Calculations on cubic Laves phase NbCr₂ (4.5 GPa) with mBEEF yield a density of electronic states g(E) within roughly 0.2 eV on either side of the Fermi level of 1.068 states/eV per atom.

With DFT-r2SCAN, we obtain for HgCdSeTe (space group #156) (+2.4% uniaxial strain parallel to [11̄00]) a cell volume per atom of 32.6 Å^3/atom.

Calculations on ZnInAsS (space group #160) (constrained to the CdInAsS lattice) with DFT-HSE06 yield a calculated band-gap energy of 0.65 eV.

Calculations on MoNi5 (space group P-62m) (at 15 GPa) with DFT-r2SCAN yield a change in cell volume of -5.281 %.

With DFT-PBEsol, we obtain for Nb₂Ti₂BiSb (space group #107) a ρ_calc of 8.530 g cm⁻³, a mean nearest-neighbour distance of 2.839 Å, a lattice parameter along the a axis of 4.188 Å, a unit cell dimension c of 13.59 Å and an average Nb-site bond length (5 nearest neighbors) of 2.844 Å.

Calculations on HfRhP (space group #62) (biaxially strained by +1.5% in the (001) plane) with HSE03 yield an E_strain of 7.962 meV/atom and a ⟨σ∥⟩ (tension positive) of 5.590 GPa.

With DFT-PBEsol, we obtain for MoCo2Pt (space group I4/mmm) (at 2.5 GPa) a lattice parameter along the a axis of 4.224 Å, a unit cell dimension c of 5.595 Å, a ρ_calc of 13.60 g cm⁻³, a mean nearest-neighbour distance of 2.533 Å, a d_min(Mo–first shell) of 2.533 Å and a d_max from Mo to its first coordination shell of 2.987 Å.

Calculations on monoclinic Cu₂SiS₃ (space group #9) with HSE12 yield an electron effective mass m* of 0.29 m_0.

With rVV10, we obtain for PdNb₂S₆ (space group #12) (+1% uniaxial strain parallel to [010]) a calculated band-gap energy of 0.00 eV.

With DFT-HSE06, we obtain for SrZnIn₃ (space group #107) a cell volume per atom of 26.3 Å^3/atom.

Calculations on Ti₂CuAl (space group #47) (biaxially strained by +1.5% in the (001) plane) with DFT-PBEsol yield a cell volume per atom of 15.0 Å^3/atom.

Calculations on Na₂ZnSnSe₄ (space group #121) (I4̄2m configuration, 100% heteroatomic pairs) with DFT-HSE06 yield a calculated band-gap energy of 2.42 eV.

With DFT-HSE06, we obtain for CaMgTi4O10 (space group Amm2) (remark: doubtful) an electron effective mass m* of 1.26 m_0.

With DFT-HSE06, we obtain for K₂ZrF₆ (space group #189) (constrained to the K₂UF₆ lattice) a calculated band-gap energy of 8.64 eV.

With DFT-r2SCAN, we obtain for Ba3SrNb2O9 (space group P-3m1) (+6.75% shear strain between [0001] and [11-20]) (remark: doubtful) a harmonic mean of the directional hole effective masses of 2.031 m_0.

With PET-OMat-S (machine-learned potential), we obtain for Sr2AuP (space group R3m) a cell volume per atom of 32.4 Å^3/atom.

With DFT-PBEsol, we obtain for Ga₃AlAs₃Sb (space group #160) (biaxially strained by -2.4% in the (0001) plane) a cell volume per atom of 23.3 Å^3/atom.

With r2SCAN50, we obtain for CaTe (space group Pm-3m) (at 1 GPa) a calculated band-gap energy of 2.43 eV. In experiments on CaTe (Fm-3m) at ambient pressure, the optical gap is 4.1 eV.

Calculations on TaMoAsP (space group Imm2) (+0.75% uniaxial strain along [100]) with PBEsol+DMFT yield a largest long-lived d-shell local moment in the paramagnetic state of 0.055 μ_B, a maximum short-time (τ = 0) d-shell moment of 1.738 μ_B and a quasiparticle mass enhancement of 1.053.

With DFT-PBEsol, we obtain for Pt₃Ni₃Ge₄ (space group #8) a formation energy from the elements of -0.40 eV atom⁻¹.

With DFT-PBEsol, we obtain for CsTmS2 (space group P63/mmc) a formation energy from the elements of -1.70 eV atom⁻¹.

With AM05, we obtain for Fe4Ga3Ge (space group P4/mmm) a density of electronic states g(E) within roughly 0.2 eV on either side of the Fermi level of 1.036 states/eV per atom, a spin polarization ratio near the Fermi energy of -43.26 % and a max. atomic spin moment ms of 0.689 μ_B.

Calculations on Sc₄Pd₃ (space group #166) with SevenNet-0 (machine-learned potential) yield a bulk modulus B0 of 90 GPa.

Calculations on Li₃BiO₄ (space group #13) with SOGGA11 yield an electron effective mass m* of 0.70 m_0.

Calculations on LaLuAl₂O₆ (space group #123) with DFT-PBEsol yield a cell volume per atom of 10.2 Å^3/atom.

With DFT-HSE06, we obtain for CsCl-type CsBr a ρ_calc of 4.268 g cm⁻³, a mean nearest-neighbour distance of 3.775 Å, a lattice parameter along the a axis of 4.358 Å and an average Cs-site bond length (8 nearest neighbors) of 3.775 Å. Measurements on it find a density of 4.456 g/cm³ (CsCl structure) and a = 4.3 Å (CsCl type).

With DFT (LDA), we obtain for V₂CrB₆ (space group #191) a net spin moment of 0.05 μB per atom.

Calculations on stannite Cu2HgSnSe4 (space group I-42m) (+1% biaxial strain in the (001) plane) with DFT-PBEsol yield a reflectivity at 589 nm of 30.12 %, a refractive index n (λ = 589 nm) of 2.860, an imaginary part of the refractive index at 589 nm of 1.213, a refractive index n (λ = 193 nm) of 1.860 and an imaginary part of the refractive index at 193 nm of 1.968.

With DFT-r2SCAN, we obtain for Cd₃HgSeTe₃ (space group #156) an elastic stiffness c13 of 28.76 GPa, an elastic stiffness c33 of 72.80 GPa, an elastic stiffness c44 of 11.69 GPa, a Poisson's ratio νH in the Hill approximation of 0.353, a longitudinal acoustic velocity (polycrystalline average) of 3.146 km/s and a polycrystalline shear wave velocity of 1.501 km/s.

With DFT-r2SCAN, we obtain for Al₈C₂S₇O (space group #8) (biaxially strained by +0.75% in the (010) plane) an electron effective mass m* of 0.34 m_0.

With DFT-PBEsol, we obtain for Cu₂InAlO₄ (space group #10) (remark: doubtful) a static dielectric constant of 9.5.

With DFT-HSE06, we obtain for Ge₆SnSi₃C₆ (space group #6) (biaxially strained by +1% in the (001) plane) a d_max from Si to its first coordination shell of 2.035 Å and a lattice strain perpendicular to the (001) planes of -0.310 %.